We ran r²SCAN on the Mg-Pt-In compound MgPt2In4 (R-3m, #166) and found that its maximum ρλ over the transport axes is 25.2 ×10⁻¹⁶ Ω m².
When MgMnHfS4 (Imma) is calculated with r²SCAN, the Mn NQCC (absolute value) is 25.0 MHz, the highest-frequency Mn NQR line is 7.48 MHz, the main component V_zz of the EFG tensor at Hf is -10.1 ×10²¹ V/m², the η_Q(Hf) is 0.09, the Hf NQCC (absolute value) is 826 MHz and the highest-frequency Hf NQR line is 177 MHz.
We ran r²SCAN on CrP2F (Cmcm, #63) and found that its main component V_zz of the EFG tensor at F is 10.2 ×10²¹ V/m² and its η_Q(F) is 0.71.
When the La-Ni-Ag compound La4Ni3Ag (Pmm2, #25) is calculated with r²SCAN, the mean atoms-in-molecules (AIM) basin volume for La is 24.7 Å³, the mean atoms-in-molecules (AIM) basin volume for Ni is 22.5 Å³ and the mean atoms-in-molecules (AIM) basin volume for Ag is 27.6 Å³.
When CaBr2 (Pnnm) is measured, the quadrupole coupling is 75.1 MHz (for Br, for ⁷⁹Br, by solid-state NMR). We ran r2SCAN+rVV10 on CaCl2-type CaBr2 and found that its Br NQCC (absolute value) is 78.7 MHz and its highest-frequency Br NQR line is 40.9 MHz.
We ran r2SCAN+U on LaAcCuO4 (I4mm) and found that its net spin moment is 0.0 Bohr magnetons per atom.
When the Mg-Cr-Cu compound Mg14CrCu (Amm2, #38) is calculated with r²SCAN, the DOS at E_F is 0.33 per eV per atom.
We ran r²SCAN on CdZrF6 (cadmium zirconium fluoride) (Fm-3m, #225) and found that its main component V_zz of the EFG tensor at Cd is 0.00 ×10²¹ V/m², its main component V_zz of the EFG tensor at Zr is 0.00 ×10²¹ V/m², its main component V_zz of the EFG tensor at F is 6.87 ×10²¹ V/m² and its η_Q(F) is 0.00.
We ran r2SCAN+U on NiLi2SiO4 (Pc, #7) and found that its splitting between the top valence band and the next same-spin band is 0.04 eV.
We ran r²SCAN on the Ca-Ga-Al compound Ca3Ga2Al9 (Immm, #71) and found that its spectral width of the hyperbolic regime is 0.00 eV and its avg. Im ε_inter for λ from 800 to 2500 nm is 47.
When CeBr2Cl6 (C2/c, #15) is calculated with r2SCAN+rVV10, the calculated minimum direct energy gap is 0.54 eV.
When Hf6CuTe2 (hafnium copper telluride) (P-62m, #189) is calculated with r²SCAN, the plasma frequency is 2.41 eV, the Fermi velocity v_F (rms) is 3.36 ×10⁵ m/s, the product of electrical resistivity ρ and carrier mean free path λ is 32.3 ×10⁻¹⁶ Ω m², the plasma frequency along the direction where it is lowest is 1.18 eV, the plasma frequency along the direction where it is highest is 3.82 eV and the ρλ product along the best axis is 13.3 ×10⁻¹⁶ Ω m².
When Cs2Au2SnS4 (cesium gold tin sulfide) (Fddd, #70) is calculated with r2SCAN+rVV10 shifted to the HSE06 gap, the refractive index at 589 nm for light polarized along a is 2.44, the refractive index at 589 nm for light polarized along b is 2.31 and the refractive index along the c axis at 589 nm is 2.35.
We ran r2SCAN+rVV10 shifted to the HSE06 gap on C16H19NO2S (P-1, #2) and found that its refractive index at 589 nm at 35° to the c axis is 1.61, its index of refraction at 589 nm along a principal axis tilted 38° from b is 1.85 and its RI (589 nm, ⊥ bc plane) is 1.91.
We ran r²SCAN on the Ir-Be compound IrBe2 (Cmcm, #63) and found that its DOS at E_F is 0.18 per eV per atom.
When Y2NiSi2 (C2/m) is calculated with r²SCAN, the shear elastic modulus is 68.4 GPa, the elastic modulus is 168 GPa, the Poisson's ratio is 0.23, the ρ_calc is 5.14 g/cm^3, the bulk modulus B is 103 GPa and the A^U is 0.13.